Computed values

PET-OMat-S (machine-learned potential) predicts that Mg2Cd4SeTe5 [P3m1] has a formation energy from the elements of -0.6 eV atom⁻¹.
HSE06 predicts that Co3GeAl2 [P4/mmm] has a lowest zone-center optical phonon frequency (negative if imaginary) of 109.9 cm^-1.
r²SCAN gives SnGeSi4 [I-4m2] (+2.4% shear strain between [110] and [001]) an average nearest-neighbour interatomic distance of 2.408 Å, a shortest Sn–X distance (X in the first shell) of 2.546 Å and a longest Sn bond length in the first coordination shell of 2.563 Å.
HSE06 gives L21 MnPd2In (at 10 GPa) an electronic density of states near the Fermi level (within about 0.2 eV) of 0.325 states/eV per atom, a spin polarisation near the Fermi level of -13.20 % and a highest spin moment of any atom of 4.445 μ_B. Experiment gives MnPd2In (Fm-3m) at ambient pressure an ordered moment of 4.3 μB (powder, for Mn, neutron diffraction).